How well do first-principles methods describe β-In(IO3)3?

### Volume
| source | value | notes |
|---|---|---|
| measured | 14.97 Å³/atom | 293 K, diffraction |
| measured | 15.03 Å³/atom | 293 K, diffraction |
| DFT (r2SCAN) | 15.33 Å³/atom | calculated |
| r2SCAN+rVV10 | 14.75 Å³/atom | calculated |